Task: estimate the r2SCAN result for sodium lutetium fluoride (NaLuF4) (#1).
Answer: shear modulus 49 GPa and Young's modulus 124 GPa

Task: estimate the r2SCAN result for RuSrGeF (#129).
Answer: net magnetic moment 0.00 μB per atom

Task: estimate the r2SCAN+rVV10 result for BaBiO2Br (Cmmm).
Answer: computed least direct gap 3.11 eV

Task: estimate the r2SCAN+U result for FeCrO5H (#2).
Answer: volume 11.7 Å³ per atom

Task: estimate the r2SCAN+rVV10 result for Ta2KO4Cl2F (#139).
Answer: density 5.38 g/cm³ and cohesive energy 6.04 eV/atom

Task: estimate the r2SCAN result for NaCuFe2Se4 (P21).
Answer: formation energy -0.54 eV per atom

Experimentally, RuS2 (Pa-3) has a smallest direct gap of 1.85 eV.
Q: What does PBE give for pyrite-type ruthenium disulfide?
A: The computed least direct gap is 0.81 eV.

Q: What does r2SCAN give for TlAgLa2 (#123)?
A: The volume is 29.5 Å³ per atom.

Q: What does r2SCAN+rVV10 give for Be4NaP3 (#123)?
A: The net magnetic moment is 0.00 μB per atom.

Task: estimate the an optimally tuned hybrid (PBE-based) result for ordered In0.75Ga0.25P (#215).
Answer: tuned share of exact exchange at short range 21.8 % and spread of the Wannier function that it's tuned on 3.62 Å²

Q: What does PBE give for Ga2PtYb (#63)?
A: The volume is 19.0 Å³ per atom.

Q: What does HSE06 give for SbTeF (#186)?
A: The computed band gap is 1.60 eV.

Task: estimate the PBE result for Ga3Fe9Ti4 (#221).
Answer: volume 12.2 Å³ per atom

Experiment gives CaWO4 (scheelite, I41/a) a density of 6.1 g/cm³ (synthetic).
Task: estimate the r2SCAN result for calcium tungstate (CaWO4) (#63).
Answer: density 4.79 g/cm³, energy above competing phases 77 meV/atom and cohesive energy 6.37 eV/atom

Q: What does PBEsol give for TaTiSc2N5 (#8)?
A: The volume is 11.5 Å³ per atom.

Task: estimate the r2SCAN result for Mn2KAsTe (#107).
Answer: computed band gap 1.02 eV

Task: estimate the r2SCAN result for Zr3MgTe6 (#148).
Answer: volume 29.4 Å³ per atom

Q: What does PBE give for V2Mn3Li2F12 (#149)?
A: The density is 3.62 g/cm³, the energy above competing phases is 122 meV/atom and the cohesive energy is 4.54 eV/atom.

Task: estimate the PBE result for Bi3O3ClF2 (P4/nmm).
Answer: computed least direct gap 2.51 eV

Task: estimate the PBE result for CaMnSn (P4/nmm).
Answer: density 4.79 g/cm³, energy above competing phases 134 meV/atom, cohesive energy 3.30 eV/atom and states at Fermi level 0.09 per eV per atom

Task: estimate the HSEsol result for HgZn4Te5 (I-4).
Answer: net magnetic moment 0.00 μB per atom

Q: What does r2SCAN give for gallium vanadate (GaVO4) (#12)?
A: The computed band gap is 2.57 eV.

Task: estimate the r2SCAN result for Ac2RuPd (Fm-3m).
Answer: net magnetic moment 0.00 μB per atom

When TlLa (Pm-3m) is measured, the volume is 30.49 Å³/atom (diffraction).
Q: What does r2SCAN give for CsCl-type TlLa (#221)?
A: The volume is 31.5 Å³ per atom.